Calculated properties

Task: estimate the PET-OMat-S+D3(BJ) (machine-learned potential) result for B3 BeS (uniaxial strain ε = -2% along [110]).
Answer: isotropic average of the lattice thermal conductivity tensor at 300 K 230.8 W/m-K and isotopically pure lattice thermal conductivity κ_pure at 300 K, averaged over x, y and z 258.0 W/m-K

In experiments on unstrained HfO2 (monoclinic, P21/c), the thermal conductivity is 1.14 W/(m K). In experiments on unstrained HfO2 (phase not stated), the thermal conductivity is 1.73 W/(m K) (ceramic, density 9.0 g/cm3).
Q: What does PBEsol give for tetragonal HfO₂ in P4₂/nmc (-3.6% biaxial strain parallel to (001)) (remark: doubtful: two programs disagree under PBEsol)?
A: The isotropic average of the lattice thermal conductivity tensor at 300 K is 9.026 W/m-K, the lattice thermal conductivity perpendicular to the c axis at 300 K is 10.43 W/m-K and the isotopically pure lattice thermal conductivity κ_pure at 300 K, averaged over x, y and z is 9.043 W/m-K.

Task: estimate the PET-MAD-S 1.6 (machine-learned potential) result for orthorhombic SnZnCu₂S₂Se₂ in Fmm2.
Answer: isotropic average of the lattice thermal conductivity tensor at 300 K 6.540 W/m-K and isotopically pure lattice thermal conductivity κ_pure at 300 K, averaged over x, y and z 6.654 W/m-K

Measurements on unstrained BN (cubic, F-43m) find a thermal conductivity of 6 W/(cm K) (300 K). Measurements on unstrained BN (hexagonal (α-BN), P63/mmc) find a thermal conductivity of 2.9 W/(m K) (along c). Measurements on unstrained BN (hexagonal, P63/mmc) find a thermal conductivity of 400 W/(m K) (in the basal plane).
Task: estimate the r2SCAN+rVV10 result for r-BN (uniaxial strain ε = +1.5% along [11-20]) (remark: doubtful).
Answer: isotropic average of the lattice thermal conductivity tensor at 300 K 312.8 W/m-K, lattice thermal conductivity perpendicular to the c axis at 300 K 463.4 W/m-K, lattice thermal conductivity parallel to c (300 K) 11.54 W/m-K and isotopically pure lattice thermal conductivity κ_pure at 300 K, averaged over x, y and z 369.7 W/m-K

As measured, unstrained CdS (P63mc) has a thermal conductivity of 20 W/(m K) (283 K, handbook value).
Task: estimate the PET-OMat-S (machine-learned potential) result for zinc-blende CdS (+1% biaxial strain parallel to (110)).
Answer: isotropic average of the lattice thermal conductivity tensor at 300 K 17.17 W/m-K and isotopically pure lattice thermal conductivity κ_pure at 300 K, averaged over x, y and z 17.99 W/m-K

Q: What does PET-OMat-S+D3(BJ) (machine-learned potential) give for 1T-HfSe2 in P-3m1?
A: The isotropic average of the lattice thermal conductivity tensor at 300 K is 6.684 W/m-K, the lattice thermal conductivity perpendicular to the c axis at 300 K is 8.971 W/m-K, the lattice thermal conductivity parallel to c (300 K) is 2.110 W/m-K and the isotopically pure lattice thermal conductivity κ_pure at 300 K, averaged over x, y and z is 6.758 W/m-K.

Task: estimate the PET-MAD-S 1.6 (machine-learned potential) result for CsCl-type BaTe (1.5 GPa).
Answer: isotropic average of the lattice thermal conductivity tensor at 300 K 2.386 W/m-K and isotopically pure lattice thermal conductivity κ_pure at 300 K, averaged over x, y and z 2.403 W/m-K

Measurements on BeO (P63mc) find a thermal conductivity of 2.1 W/(cm K), or 210 W/(m K) (ceramic, 98% BeO), a thermal conductivity of 370 W/(m K) (bromellite, in the basal plane) and a thermal conductivity of 250 W/(m K) (substrate).
Q: What does PET-OMAD-S (machine-learned potential) give for alpha-BeO?
A: The isotropic average of the lattice thermal conductivity tensor at 300 K is 346.6 W/m-K, the lattice thermal conductivity perpendicular to the c axis at 300 K is 347.9 W/m-K, the lattice thermal conductivity parallel to c (300 K) is 344.0 W/m-K and the isotopically pure lattice thermal conductivity κ_pure at 300 K, averaged over x, y and z is 353.6 W/m-K.